First-principles data

Task: estimate the r²SCAN result for Ti<sub>2</sub>TaO<sub>2</sub>N [Pmm2].
Answer: V/N 11 Å³/atom

Q: What does r²SCAN give for intermetallic CoCu<sub>2</sub>Ga<sub>7</sub> [P4/mnc]?
A: The V/N is 15 Å³/atom.

Q: What does r2SCAN+rVV10 give for Ag<sub>15</sub>Cd<sub>8</sub>MoSi<sub>8</sub>Te<sub>8</sub>Se<sub>24</sub> [P1]?
A: The V/N is 26 Å³/atom.

Task: estimate the r²SCAN result for CeB [Cmcm].
Answer: V/N 20 Å³/atom

Q: What does HSE06 give for Na2Nb4Mo2O17 [P321]?
A: The V/N is 15 Å³/atom.

Task: estimate the r2SCAN+rVV10 result for the rubidium sodium ruthenium bromide Rb<sub>3</sub>NaRuBr<sub>6</sub> [R-3c].
Answer: V/N 31 Å³/atom

Task: estimate the r²SCAN result for Ru2Rh3 [P-3m1].
Answer: V/N 14 Å³/atom

Task: estimate the r²SCAN result for intermetallic Li<sub>6</sub>CuAl<sub>2</sub> [R-3m].
Answer: V/N 15 Å³/atom

Q: What does r²SCAN give for the rubidium sodium dysprosium oxide RbNaDy<sub>2</sub>O<sub>4</sub> [P6<sub>3</sub>/mmc]?
A: The V/N is 15 Å³/atom.

Task: estimate the r2SCAN+rVV10 result for the sodium vanadium chloride Na<sub>2</sub>VCl<sub>6</sub> [R-3].
Answer: V/N 23 Å³/atom

Q: What does r²SCAN give for In<sub>2</sub>O<sub>2</sub>(CO<sub>3</sub>) [Pbam]?
A: The V/N is 12 Å³/atom.

Q: What does r2SCAN+D4 give for zeta-divanadium pentoxide?
A: The V/N is 12 Å³/atom.
Experimentally, V2O5 (Pmmn) has a volume of 12.65 Å³/atom (diffraction).

Q: What does r²SCAN give for gold [P4<sub>1</sub>32]?
A: The V/N is 18 Å³/atom.
Experimentally, Au (Fm-3m) has a volume of 16.96 Å³/atom (diffraction).

Q: What does r²SCAN give for the nickel platinum oxide NiPtO<sub>2</sub> [R-3m]?
A: The V/N is 11 Å³/atom.

Task: estimate the r2SCAN+rVV10 result for the potassium sodium gallium telluride KNa<sub>3</sub>Ga<sub>4</sub>Te<sub>8</sub> [Cc].
Answer: V/N 32 Å³/atom

Q: What does r²SCAN give for the copper aluminum oxide Cu<sub>2</sub>AlO<sub>2</sub> [P-3m1]?
A: The V/N is 10 Å³/atom.